Simulation summary

compound  space group  case  method  atomic volume [A^3/atom]  measured
Re4Ru12Si16H  R3, rhombohedral  spin polarization neglected  r2SCAN  12.9  -
CuAuGa  P-62m  -  r2SCAN  14.8  -
HfNb2Te9  P21/m  -  r2SCAN+rVV10  28.0  -
RbLaF4  R-3m  -  r2SCAN+U  19.1  RbLaF4 (Pnma): volume 16.84 Å³/atom (295 K, diffraction)
CsCuHfSe3  Pnma, orthorhombic  -  r2SCAN+rVV10  27.0  -
Fr2O  Fd-3m  -  r2SCAN+rVV10  34.4  -
Na2Mn3O7  P-1, triclinic  -  r2SCAN+U  11.4  volume 11.43 Å³/atom (diffraction)
ScFe6Sn5Ge  P-6m2, hexagonal  -  r2SCAN  16.5  -
Sr2NiF6  P21/c  -  r2SCAN+U+rVV10  12.7  -
MnAuHg  I4mm, tetragonal  -  OFR2  17.6  -
AgIn8Ga7Al16O48  P2, monoclinic  spin polarization neglected  HSE06  11.6  -
Zn3MoN4  I-42m, tetragonal  -  HSE06  12.2  Zn3MoN4 (Pmn21): volume 12.33 Å³/atom (295 K, diffraction)
Y7ThN8  P4/mmm, tetragonal  -  r2SCAN  15.0  -
Bi8Cu7S15  Pm, monoclinic  -  r2SCAN  23.4  -
In2S3  Cmc2_1, orthorhombic  -  r2SCAN+rVV10  23.8  In2S3 (R-3c): volume 21.83 Å³/atom (diffraction)
In2(CN2)3  R-3c  -  r2SCAN+rVV10  13.9  -
Re2RuC  P-6m2  -  r2SCAN  12.1  -
Ra3Ge2Si2Se  Ima2  -  r2SCAN+rVV10  33.0  -
MoOsB2  P-6m2, hexagonal  -  r2SCAN  10.8  -
SrZn15SeS15  Pc, monoclinic  -  r2SCANh  20.4  -
NiPdO3  P2_1/c, monoclinic  -  r2SCAN  9.8  -
NaCu6Ta8O24  Pm-3  -  r2SCAN  11.2  -
FeReO5  Cc, monoclinic  -  r2SCAN+U+rVV10  14.9  -
Rb2GdScO4  P2/c, monoclinic  -  HSE06  16.2  -